| crystal | space group | system | theory | remark | result | experiment |
|---|---|---|---|---|---|---|
| GaN4PZn2 | Pmn21 | - | HSE06 hybrid DFT | - | theoretical minimum direct band gap 3.69 eV; theoretical E_gap with SO coupling 3.69 eV | - |
| AlI6Sb | P21/m | - | HSE06 hybrid DFT | - | theoretical minimum direct band gap 2.28 eV; theoretical E_gap with SO coupling 2.12 eV | - |
| Pr2Ti2O7 | Fd-3m | - | HSE06 hybrid DFT | 4f levels left out | theoretical minimum direct band gap 4.49 eV | - |
| Cd6O8Pd | Fm-3m | - | HSE06 hybrid DFT | - | theoretical minimum direct band gap 1.56 eV | - |
| Ge2K2O7Zr | C2/c | - | HSE06 hybrid DFT | - | theoretical minimum direct band gap 5.97 eV | - |
| Ba7O32W8Zn | P1 | spin polarization neglected | B3LYP | - | theoretical minimum direct band gap 6.12 eV; D_calc 6.06 g/cm3 | - |
| CdNbOF5·4H2O | P21 | - | r2SCAN+U+rVV10 | - | theoretical minimum direct band gap 4.29 eV; theoretical E_gap with SO coupling 4.28 eV | - |
| AlO3Sc perovskite | - | - | HSE06 hybrid DFT | - | theoretical minimum direct band gap 6.77 eV | - |
| chalcopyrite As2CdSi | - | - | HSE06 hybrid DFT | - | theoretical minimum direct band gap 1.43 eV; D_calc 5.03 g/cm3; energy above the convex hull of competing phases -42 meV/atom | band gap 1.55 eV, density 5.12 g/cm³ (chalcopyrite, 298 K, X-ray) |
| Bi4Te3S3 | R3m | - | HSE06 hybrid DFT | - | theoretical minimum direct band gap 0.62 eV; theoretical E_gap with SO coupling 0.11 eV | Bi2Te1.5S1.5 (alloy, R-3m): band gap 0.2 eV (ARPES at 10-80 K) |
| Cu3Ge4Na2O12 | P-1 | - | r2SCAN meta-GGA | - | theoretical minimum direct band gap 1.62 eV; theoretical E_gap with SO coupling 1.50 eV | - |
| ClMg2N | R-3m | - | HSE06 hybrid DFT | - | theoretical minimum direct band gap 3.71 eV | - |
| NaPr(CO3)2 | Pmc21 | - | HSE06 hybrid DFT | 4f levels left out | theoretical minimum direct band gap 6.71 eV; theoretical E_gap with SO coupling 6.60 eV | - |
| Ba2BiInS5 | Cmc21 | - | HSE06 hybrid DFT | - | theoretical minimum direct band gap 2.76 eV | - |
| Na2NiVF7 | Imma | - | HSE06 hybrid DFT | - | theoretical minimum direct band gap 3.65 eV; D_calc 3.42 g/cm3; energy above the convex hull of competing phases 1 meV/atom | - |
| NbO7Tb3 | Cmcm | - | HSE06 hybrid DFT | 4f levels left out | theoretical minimum direct band gap 4.34 eV | - |